Simulation summary

HSE06@PBE run on InGaN2 (R3m, #160), ε_[0001] = +1%, uniaxial finished: calculated Eg (direct) = 1.128 eV; vs lab value: In0.5Ga0.5N (alloy, wurtzite, P63mc): band gap 1.75 eV (film, 295 K, optical absorption)
DFT-PBE run on Ge3Si3N8 (Cc, #9), biaxial ε∥ = -1.2%, (001) plane finished: E_strain = 4.254 meV atom⁻¹, avg. in-plane stress (+ = tension) = -4.828 GPa
HSE06+D3(BJ) run on geikielite (MgTiO3) (R-3) finished: calculated Eg (direct) = 5.361 eV; vs lab value: band gap 3.7 eV (geikielite)
DFT-PBE run on CdMn2ZnTe4 (Pm, #6) (remark: doubtful: the gap is so narrow that the bands may be inverted) finished: harmonic mean of the directional hole effective masses = 0.184 m0